First-principles data

| formula | symmetry | experimental value | method | result |
|---|---|---|---|---|
| Nb2VIr intermetallic | #131 | - | r²SCAN | formation energy from the elements -0.4 eV per atom |
| Pb4SeBr6 | #44 | optical gap 2.62 eV (at an unstated temperature) | r2SCAN+SOC | r2SCAN gap with SOC 1.81 eV |
| lithium plutonium palladium phosphide Li2PuPd2P2 | #166 | - | r²SCAN | absolute value of the spin moment μS at the Pu site (SOC included) 4.52 Bohr magnetons; total spin magnetic moment with spin-orbit coupling 4.61 μB per formula unit |
| NaBa3Y3Si6O20 | #40 | - | r2SCAN shifted to the HSE06 gap | zero-frequency electronic refractive index 1.67; optical permittivity ε_opt 2.80; index of refraction at 589 nm 1.69; birefringence Δn at long wavelengths 0.009; Δn at 589 nm 0.009; Abbe value 64 |
| CaY intermetallic | #129 | - | r²SCAN | V/N 38 Å^3/atom |
| strontium bismuth oxide Sr7Bi3O2 | #139 | - | r2SCAN+rVV10 | first-neighbor distance r(Sr–O) 2.52 Å; first-neighbor distance r(Sr–Bi) 3.37 Å |
| UNp2TaN4 | P2/m | - | HSE06 | calculated band gap 0.0 eV |
| nickel boride Ni3B | #63 | Ni3B (Pnma): density 8.19 g/cm³ (X-ray) | r²SCAN | shear modulus μ 70.7 GPa; modulus of elasticity 193 GPa; Poisson coefficient 0.37; density 8.49 g cm⁻³; incompressibility K 241 GPa; universal anisotropic index 2.5 |
| Co3Ga | Pmmn | - | r²SCAN | ε″ (interband, 3 eV) 11; ε″ (interband, 5 eV) 6.1 |
| lanthanum silver iodide LaAgI4 | #12 | - | r2SCAN+rVV10 | effective electron mass in the b direction 0.67 m_e; electron effective mass along a 6.5 m_e |
| CsK2B4PO10 | #2 | - | r²SCAN | effective mass of holes at 9° to the bc-plane normal 17 m_e |
| francium copper fluoride FrCuF3 | #140 | - | r²SCAN | zz component of the Fr electric-field-gradient tensor in its principal axis system 7.25 ×10²¹ V/m²; EFG asymmetry parameter η at the Fr site 0.00; zz component of the Cu electric-field-gradient tensor in its principal axis system -12.3 ×10²¹ V/m²; EFG asymmetry parameter η at the Cu site 0.17; Cu quadrupolar coupling constant CQ (absolute value) 65.5 MHz; highest Cu NQR frequency 32.9 MHz |
| CaGe(PO4)2 | #12 | - | r²SCAN | hull distance 0.0 meV/atom; E_coh per atom 5.47 eV per atom; density 3.64 g cm⁻³ |
| Ir2SnSi | Pmmn | - | r²SCAN | Si 3p orbital occupancy per atom 2.6; occupied Si 3p band center relative to the Fermi level -5.00 eV |
| rubidium gold fluoride RbAuF6 | #148 | - | HSE06 | calculated band gap 4.5 eV |
| calcium bismuth palladium oxide CaBi2PdO6 | #146 | - | r²SCAN | V/N 14 Å^3/atom |
| V7Mo2 intermetallic | #12 | - | r²SCAN | shear modulus μ 39.7 GPa; modulus of elasticity 112 GPa; Poisson coefficient 0.41; density 7.36 g cm⁻³; incompressibility K 198 GPa; universal anisotropic index 2.6 |
| Ba2SrPd2 | P4/mbm | - | r²SCAN | ε″ (interband, 0.5 eV) 40; ε″ (interband, 0.75 eV) 26; ε″ (interband, 1 eV) 25; ε″ (interband, 1.25 eV) 22; ε″ (interband, 1.5 eV) 16; ε″ (interband, 2 eV) 14 |
| calcium rhodium zinc boride Ca2Rh5ZnB2 | #127 | - | r²SCAN | mean atoms-in-molecules (AIM) basin volume for Ca 11.1 Å³; mean atoms-in-molecules (AIM) basin volume for Rh 17.6 Å³; mean atoms-in-molecules (AIM) basin volume for Zn 12.8 Å³; mean atoms-in-molecules (AIM) basin volume for B 7.6 Å³ |
| sodium nickel bromide Na2NiBr4 | #65 | - | r2SCAN+U+rVV10 shifted to the HSE06 gap | refractive index at 589 nm for light polarized along a 1.81; refractive index along the b axis at 589 nm 1.83; refractive index for 589 nm light polarised parallel to the c-axis 1.86 |
| Rb3Na2TlBi2 intermetallic | #156 | - | r2SCAN+rVV10 | barycentre of the filled part of the Bi 6s band referenced to the valence band edge Ev -9.62 eV; Bi 6p orbital occupancy per atom 4.4; barycentre of the filled part of the Bi 6p band referenced to the valence band edge Ev -0.93 eV |
| YIrAl11 intermetallic | #12 | - | r²SCAN | bare intraband plasma frequency ħω_p 5.47 eV; minimum Drude plasma frequency over polarization directions 4.52 eV; first (lowest) plasmon energy 16.36 eV; plasmonic quality factor −ε1/ε2 at 633 nm 0.68; αs (opaque sample) 25 %; daylight transmittance of a 10 nm film 14 % |
| RhTe2S6 | #12 | - | r2SCAN+rVV10 | worst-axis resistivity scaling figure of merit ρ0 × λ 310 ×10⁻¹⁶ Ω m² |
| AgPd2O4 | C2/m | - | r²SCAN | formation energy from the elements -0.4 eV per atom |